First-principles data

DFT-r2SCAN gives Tb2Zn2Ga3 (Cmcm) a formation energy of -0.65 eV per atom. r2SCANh gives Zn2GeSiP4 (I-4) a formation energy of -0.36 eV per atom. r2SCANh predicts that Cd7Be8SnO16 (I-4) (no spin) has a formation energy of -1.97 eV per atom. DFT-r2SCAN predicts that orthorhombic La3Ni2Sn3 (No. 63) has a formation energy of -0.70 eV per atom. DFT-r2SCAN predicts that tetragonal Bi31MnO32Se16 (No. 99) has a formation energy of -1.06 eV per atom. DFT-r2SCAN gives V2C (Pbcn) a formation energy of -0.56 eV per atom. Experiment gives V2C (phase not stated) a formation enthalpy of -146 kJ/mol (298 K). r2SCAN+rVV10 gives A15 triniobium aluminide a formation energy of -0.22 eV per atom. In experiments on Nb3Al (Pm-3n), the formation enthalpy is -0.2 eV/atom (powder, 298 K, Knudsen effusion vapour pressure). DFT-r2SCAN predicts that hexagonal HfRh3Ge2 (No. 194) has a formation energy of -0.79 eV per atom. DFT-r2SCAN gives orthorhombic silver niobate (No. 63) a formation energy of -2.07 eV per atom. DFT-r2SCAN predicts that monoclinic TiNb5C4 (No. 12) has a formation energy of -0.66 eV per atom. r2SCANh gives La7Cu16ZrO32 (P1) a formation energy of -1.87 eV per atom. DFT-r2SCAN gives schafarzikite-type zinc antimonite a formation energy of -1.48 eV per atom. DFT-r2SCAN gives orthorhombic Ba3Ag11 (No. 71) a formation energy of -0.18 eV per atom. r2SCAN+rVV10 predicts that orthorhombic Ca5BC4Cl3 (No. 63) has a formation energy of -1.19 eV per atom. r2SCAN+rVV10 predicts that BeZnSn2As4 (I-4) has a formation energy of -0.25 eV per atom. DFT-HSE06 predicts that Ca8TiSn15O40 (Cm) has a formation energy of -2.06 eV per atom. r2SCAN+rVV10 predicts that orthorhombic CaMg4Zn2 (No. 65) has a formation energy of -0.12 eV per atom. r2SCAN+rVV10 predicts that orthorhombic DyBiSe3 (No. 62) has a formation energy of -1.30 eV per atom. DFT-r2SCAN gives trigonal PtAg2 (No. 164) a formation energy of -0.06 eV per atom. DFT-r2SCAN predicts that NaHgGe (P21/c) has a formation energy of -0.14 eV per atom. r2SCAN+rVV10 predicts that monoclinic Ge2SiSe6 (No. 15) has a formation energy of -0.33 eV per atom. DFT-r2SCAN gives Al7C3N3 (P63mc) a formation energy of -0.76 eV per atom. DFT-r2SCAN gives W7Mo24Ge (Fm-3m) a formation energy of 0.00 eV per atom. DFT-r2SCAN gives LaCu2Sb2 (Cmcm) a formation energy of -0.61 eV per atom.